Calculations on Ag4PbP10 (R3m, rhombohedral) with HSEsol (remark: doubtful: the step to a band edge, which was taken from another method's bands, may not hold here) yield a calculated minimum direct band gap of 1.082 eV.

Calculations on Nb3MoCrN5 (P3m1, trigonal) with PET-MAD-S 1.6 (machine-learned potential) yield an average volume per atom of 10 Å3/atom.

With DFT (r2SCAN), we obtain for ordered Sr0.5Ca0.5HfO3 (I-42m, tetragonal) (-3.6% biaxial strain in the (001) plane, other dimensions held) a calculated bandgap energy of 4.8 eV.

With HSE06@PBE, we obtain for α-germanium monotelluride (R3m, rhombohedral) (+3% biaxial strain in the (0001) plane, other dimensions held) a calculated bandgap energy of 0.9 eV. Experimentally, unstrained GeTe (distorted rock salt, R3m) has a band gap of 0.6 eV.

With RPBE, we obtain for an atomically thin sheet of ordered ScSbSe0.5S1.5Te (remark: doubtful) a VBM depth below vacuum of 6.0 eV.

With rVV10, we obtain for MgSn3O4 (P4mm, tetragonal) a hole effective mass m_h* harmonically averaged over directions of 1.016 m_0, an elastic stiffness constant C11 of 98.11 GPa, an elastic stiffness constant C12 of 76.04 GPa, an elastic stiffness constant C13 of 13.57 GPa and an elastic stiffness constant C33 of 21.01 GPa.

Calculations on ordered Cd0.25Zn0.75S0.75Se0.25 (R3m, rhombohedral) (-1.5% uniaxial strain along [0001], other dimensions held) with PET-OMat-S (machine-learned potential) yield a strain energy per atom of 1.776 meV/atom and a uniaxial stress (+ tensile, − compressive) of -1.694 GPa.

Calculations on LaTiO3 (P3m1) with MACE-MPA-0 (machine-learned potential) yield an E_form of -3.1 eV/atom.

With DFT (PBEsol), we obtain for rutile SnO2 (P42/mnm) (+3% uniaxial strain along [001], other dimensions held) (remark: without LO-TO splitting) a maximum zone-center phonon frequency (no LO-TO splitting) of 701 cm⁻¹. Experimentally, unstrained SnO2 (P42/mnm) has a highest zone-centre phonon of 781 cm⁻¹ (Raman).

With DFT (PBEsol), we obtain for Rb4GaVF12 (P-3m1, trigonal) (remark: without LO-TO splitting) a maximum zone-center phonon frequency (no LO-TO splitting) of 687 cm⁻¹.

Calculations on ordered ZnGe0.5Si0.5N2 (Pc, monoclinic) (+1.5% biaxial strain in the (001) plane) with DFT (PBEsol) yield a distance from Ge to its farthest first-shell neighbor of 1.883 Å and a strain along the (001) plane normal of -0.993 %.

With SevenNet-0 (machine-learned potential), we obtain for Al2Se3 (aluminium selenide) (R3, rhombohedral) an average volume per atom of 26 Å3/atom. In the lab, Al2Se3 (Cc) shows a volume of 24.63 Å³/atom (diffraction).

With DFT (PBE), we obtain for LuScTa2O8 (C2, monoclinic) (-3% biaxial strain in the (001) plane) a distance from O to its farthest first-shell neighbor of 1.982 Å and a strain along the (001) plane normal of 2.984 %.

Calculations on SrAg4SnO4 (C2, monoclinic) with r²SCAN+rVV10 yield a calculated bandgap energy of 1.9 eV.

Calculations on ordered Al0.2Sc0.4In0.4N (R3m, rhombohedral) with DFT (PBE) yield an E_form of -0.8 eV/atom.

Calculations on an atomically thin sheet of Hf2ZrS4Se2 (+1.6% uniaxial strain along a shortest lattice vector) with DFT (r2SCAN) yield a cell length a of 3.762 Å, a unit-cell edge length b of 19.14 Å, a ⟨d_NN⟩ of 2.569 Å, a vertical distance between the top and bottom atoms of 3.143 Å, a shortest bond length from S to its first coordination sphere of 2.532 Å and a distance from S to its farthest first-shell neighbor of 2.581 Å.

With rev-vdW-DF2, we obtain for ordered W0.75Mo0.25Se2 (P-6m2, hexagonal) (+0.75% uniaxial strain along [1-100]) an average volume per atom of 21 Å3/atom.

Calculations on ordered Cd0.25Zn0.75 (Pmm2, orthorhombic) with MACE-MPA-0 (machine-learned potential) yield an E_form of 0.1 eV/atom.

Calculations on ordered Ge0.5Si0.5O2 (Cmmm, orthorhombic) with r²SCAN+D3(BJ) yield an average volume per atom of 8 Å3/atom.

With DFT (r2SCAN), we obtain for an atomically thin sheet of CoCl2 (cobalt dichloride) (+1.5% uniaxial strain along a shortest lattice vector) a net magnetization of 1.0 μB/atom.

With PW91, we obtain for PdPtGeSi (Pm) a density of states at the Fermi energy of 0.297 states/eV per atom.

With DFT (PBEsol), we obtain for SrLaGaO4 (strontium lanthanum gallate) (I4mm, tetragonal) (+2% uniaxial strain along [110]) a strain energy per atom of 2.750 meV/atom and a uniaxial stress (+ tensile, − compressive) of 3.468 GPa.

With rigid-ion Morse (force field), we obtain for ordered Mg0.2Zn0.8O (I-4m2, tetragonal) (+2% biaxial strain in the (110) plane) a strain energy per atom of 1.937 meV/atom and an average in-plane stress (σ_xx + σ_yy)/2 (tensile > 0) of 1.253 GPa.

With DFT (PBEsol), we obtain for ordered Ge0.5Sn0.5SSe (P3m1, trigonal) (remark: doubtful: it includes the strain energy of another functional's geometry) an E_form of -0.3 eV/atom.